Computed values

Within GFN1-xTB (tight binding), TiO2-II in Pbcn (-2.4% biaxial strain in the (010) plane) is found to have an energy relative to the unstrained cell of 9.813 meV/atom and a mean in-plane stress, positive in tension of -7.340 GPa.
tetragonal RbK₂Mn₂F₇ in I4/mmm, tetragonal was studied in PBE (remark: not the ground state; without LO-TO splitting), where its highest zone-center phonon frequency equals 381 cm⁻¹.
A sheet of Hf2S3Se was studied in PET-OMat-S+D3(BJ) (machine-learned potential) (remark: without LO-TO splitting), where its highest zone-center phonon frequency equals 317 cm⁻¹.
Within PBEsol, CuAu-type In₀.₅Ga₀.₅P is found to have an elastic Debye temperature of 350.0 K.
Ca2In2O5 in Ima2 was studied in r2SCAN, where its mean electron effective mass equals 0.35 electron masses.
Within MACE-MPA-0 (machine-learned potential), tetragonal ordered Na₃OBr₀.₅I₀.₅ in P4/mmm, tetragonal (biaxially strained by -0.5% in the (100) plane) is found to have a volume of 20.9 Å³ per atom.
Within TPSS, Sr2TiNbO6 in P4/mmm is found to have a density of states within about 0.2 eV of the Fermi level of 0.200 states/eV per atom.
Within PBE+SOC, monoclinic NbWGe₂Si₂ in Cm, monoclinic (biaxially strained by -1% in the (001) plane) is found to have a density of states within about 0.2 eV of the Fermi level of 0.277 states/eV per atom.
Within PBEsol, GaB3N2As2 in P3m1 is found to have a density of 5.202 g/cm³, a mean distance to the nearest neighbour of 1.848 Å, a lattice constant a of 3.151 Å, a lattice constant c of 10.39 Å and a mean distance from the As site to its 4 nearest neighbours of 2.006 Å.
Within mBJ, rhombohedral BiAlO₃ in R3m, rhombohedral (biaxially strained by +3% in the (0001) plane) is found to have a theoretical smallest direct gap of 4.116 eV.
Within SevenNet-l3i5+D3(BJ) (machine-learned potential), Mg3CdF8 in Pmmm (remark: without LO-TO splitting) is found to have a highest zone-center phonon frequency of 557 cm⁻¹.
Within PET-OMat-S (machine-learned potential), monoclinic Si₅C₃ in Cm, monoclinic (biaxially strained by -0.8% in the (001) plane) is found to have an energy relative to the unstrained cell of 1.549 meV/atom and a mean in-plane stress, positive in tension of -2.359 GPa.
Within PET-OMAD-S (machine-learned potential), γ-tungsten trioxide is found to have a volume of 13.8 Å³ per atom. In experiments on it, the volume is 13.24 Å³/atom (diffraction).
cubic copper (Cu) in Fm3̄m, cubic was studied in WC, where its bulk modulus equals 163 GPa. In experiments on it, the bulk modulus is 140 GPa (293 K, soft).
Within r2SCAN, orthorhombic TaWCr₂P₄ in Amm2, orthorhombic (at 3 GPa) is found to have a density of states within about 0.2 eV of the Fermi level of 0.378 states/eV per atom.
K2InMnF6 in Fm-3m was studied in PBE+U, where its formation energy equals -2.81 eV per atom.
Within PBEsol, monoclinic TaVS₅ in Pm, monoclinic is found to have a formation energy of -0.55 eV per atom.
SnSi4Ge5 in I-4 (-1% uniaxial strain along [001]) was studied in optB86b-vdW, where its theoretical smallest direct gap equals 1.118 eV.
orthorhombic Ba₂SrTi₃O₉ in Cmmm, orthorhombic (at 12 GPa) was studied in r2SCAN, where its mean electron effective mass equals 0.59 electron masses.
tetragonal Ga₃P₂As in I4̄m2, tetragonal was studied in PBE, where its hole mass (harmonic mean over directions) equals 0.150 m_e, its shear modulus (Hill average) equals 47.51 GPa, its Young's modulus (Hill average) equals 116.6 GPa, its elastic constant C11 equals 142.5 GPa and its elastic constant C12 equals 22.31 GPa.
Within PBEsol, tetragonal Pb₂SnTiO₆ in P4/mmm, tetragonal (at 4 GPa) is found to have a volume of 12.5 Å³ per atom.
VMo2NiSi2 in Pmma was studied in SevenNet-0 (machine-learned potential), where its formation energy equals -0.44 eV per atom.
hexagonal NaCdP in P6₃mc, hexagonal was studied in HSEsol, where its theoretical band gap equals 0.77 eV.
orthorhombic InBNP in Amm2, orthorhombic was studied in PET-MAD-S 1.6 (machine-learned potential) (remark: doubtful: it includes the strain energy of another functional's geometry), where its formation energy equals 0.54 eV per atom.
Within PBE, monoclinic Pt₂PdNiSi₄ in Pm, monoclinic is found to have a shortest distance from Pt to its first shell of neighbours of 2.374 Å and a longest distance from Pt to its first shell of neighbours of 2.914 Å.
trigonal Mo₃ReS₅Se₃ in P3m1, trigonal (+2.4% strain applied along the [112̄0] axis) was studied in r2SCAN+D3(BJ), where its mean transverse strain equals -0.526 %.
Within PET-OMat-S (machine-learned potential), monoclinic ordered PbS₀.₅Se₀.₅ in C2/m, monoclinic is found to have a shear modulus (Hill average) of 24.50 GPa, a Young's modulus (Hill average) of 63.01 GPa, a Poisson's ratio (Hill average) of 0.286, a longitudinal speed of sound in a polycrystal of 3.269 km/s, a transverse speed of sound in a polycrystal of 1.790 km/s and an elastic Debye temperature of 194.5 K.
Within r2SCAN, tetragonal La₃FeAl₂O₉ in P4/mmm, tetragonal (at 8 GPa) is found to have a density of states within about 0.4 eV of the Fermi level of 0.121 states/eV per atom and a spin polarisation near the Fermi level of -40.21 %.
Within PBE, a free-standing 2D crystal of TaVS₂Se₂ (remark: doubtful) is found to have a density of states within about 0.2 eV of the Fermi level of 0.468 states/eV per atom.
Within PBE, β-tin silicon in I4₁/amd, tetragonal is found to have a density of 3.040 g/cm³, a mean distance to the nearest neighbour of 2.505 Å, a lattice constant a of 4.835 Å, a lattice constant c of 2.626 Å and a mean distance from the Si site to its 6 nearest neighbours of 2.545 Å. Experiment gives Si (α) a density of 2.33 g/cm³ (298 K).
orthorhombic Fe₃CoPt₃Ni₅ in Pmm2, orthorhombic (+3% (001) biaxial strain, out-of-plane dimension fixed) was studied in PBEsol (remark: doubtful), where its energy relative to the unstrained cell equals 31.18 meV/atom.
cubic Li₂CuSb in F4̄3m, cubic (biaxially strained by -1% in the (001) plane) was studied in HSE06, where its theoretical band gap equals 0.98 eV.